| crystal | symmetry | case | method | remark | result | measured |
|---|---|---|---|---|---|---|
| InBNAs | R3m | - | PBEsol | - | formation energy from the elements -0.11 eV atom⁻¹ | - |
| hP12-WB2 | P63/mmc | - | PBEsol | - | volume per atom 9.1 Å^3/atom | volume = 8.91 Å³/atom (diffraction) |
| orthorhombic YTaSiGe | Pmc2₁, No. 26 | 1 + 1 superlattice | r²SCAN+rVV10 | - | electronic density of states near the Fermi level (within about 0.4 eV) 0.311 states/eV per atom | - |
| cubic ordered Ba₀.₅Sr₀.₅ZrO₃ | Fm3̄m, No. 225 | - | PBEsol | - | crystal density 5.793 g/cm³; ⟨dNN⟩ 2.254 angstrom; lattice parameter along the a axis 8.326 angstrom; average distance from Zr to its 6 nearest neighbors 2.082 angstrom | - |
| PtSeTe | - | 2D form | LDA | doubtful | E_vac − E_CBM 4.88 eV | - |
| orthorhombic strontium peroxide | Cmcm, No. 63 | - | PBEsol | - | hole eff. mass (directional harmonic avg.) 1.512 m₀ | - |
| L10 CuNi | - | 1 + 1 superlattice | PBE | - | directionally averaged bare plasma frequency 5.637 eV; basal-plane Drude plasma energy ħω_p 5.908 eV; c-axis Drude plasma frequency 5.051 eV; orientation-averaged ρλ product 6.881 10⁻¹⁶ Ω m²; ab-plane ρ × λ 6.055 10⁻¹⁶ Ω m²; ρλ product along [001] 9.461 10⁻¹⁶ Ω m² | - |
| monoclinic ordered Al₀.₅Ga₀.₅P₀.₅As₀.₂₅Sb₀.₂₅ | Cm, No. 8 | 4 + 4 superlattice | HSE06@PBE | - | calculated bandgap 1.24 eV | - |